{"compound": "MgCdZnTe3", "space_group": "P63mc", "method": "hybrid DFT (HSE06)", "unit-cell parameter a [Å]": 4.508, "c-axis lattice parameter [Å]": 22.26, "calculated density [g/cm3]": 4.958, "average distance from each atom to its closest neighbor [Å]": 2.736}
{"compound": "CrIrTe", "space_group": "Cmcm", "system": "at 2 GPa", "method": "r2SCAN+D3(BJ)", "computed electronic band gap [eV]": 0.0}
{"compound": "Mn4Co5", "space_group": "I4/mmm", "system": "+2.4% strain applied along the [100] axis", "method": "DFT (r2SCAN)", "near-Fermi-level density of states (DOS, window half-width ≈ 0.2 eV) [states/eV per atom]": 0.413, "degree of spin polarisation around EF [%]": -23.13, "max. atomic spin moment ms [μB]": 3.528, "elastic strain energy [meV per atom]": 2.839, "uniaxial stress (+ tensile, − compressive) [GPa]": 3.050}
{"compound": "SnPbCd2Br4I4", "space_group": "P-1", "system": "biaxially strained by +0.75% in the (100) plane", "method": "hybrid DFT (HSE06)", "computed electronic band gap [eV]": 2.9}
{"compound": "HfPdAu6", "space_group": "C2", "method": "MACE-MPA-0 (machine-learned potential)", "S-wave velocity of the polycrystalline material [km/s]": 1.336, "θD from elastic constants [K]": 172.4}
{"compound": "Sc3TiO2", "space_group": "P63/mmc", "system": "6 GPa", "method": "vdW-DF2", "near-Fermi-level density of states (DOS, window half-width ≈ 0.4 eV) [states/eV per atom]": 0.718}
{"compound": "GaAl3N2As2", "space_group": "Cm", "system": "(010) in-plane biaxial strain of -1.5%, no out-of-plane cell relaxation", "method": "PET-MAD-S 1.6 (machine-learned potential)", "elastic strain energy [meV per atom]": 5.925, "mean in-plane normal stress in the tension-positive convention [GPa]": -4.157}
{"compound": "Ba4SiGe3", "space_group": "Cm", "system": "-1.6% strain applied along the [010] axis", "method": "hybrid DFT (HSE06)", "volume per atom [Å^3/atom]": 32}
{"compound": "CoI3", "space_group": "C2/m", "method": "PBEsol+DMFT", "largest lasting magnetic moment of any d shell in the paramagnetic regime [μB]": 0.054, "largest instantaneous d-electron local moment [μB]": 1.291}
{"compound": "8H-ZnS", "system": "biaxially strained by +2.4% in the (11-20) plane", "expt.": "unstrained ZnS (8-layer polytype, P63mc): volume = 19.71 Å³/atom (diffraction)", "method": "DFT (PBEsol)", "volume per atom [Å^3/atom]": 20}
{"compound": "CoNi2Pb", "space_group": "P4/mmm", "method": "SevenNet-l3i5 (machine-learned potential)", "C44 [GPa]": 57.94, "isotropic Poisson ratio (VRH)": 0.330, "polycrystalline longitudinal elastic wave velocity vl [km/s]": 4.211, "S-wave velocity of the polycrystalline material [km/s]": 2.119, "θD from elastic constants [K]": 295.7}
{"compound": "Nb6AlSnC2", "space_group": "Fm-3m", "method": "DFT (r2SCAN)", "calculated density [g/cm3]": 7.491, "average distance from each atom to its closest neighbor [Å]": 2.339, "unit-cell parameter a [Å]": 8.639, "⟨dNN⟩ (Nb site, 2-fold coordination) [Å]": 2.160}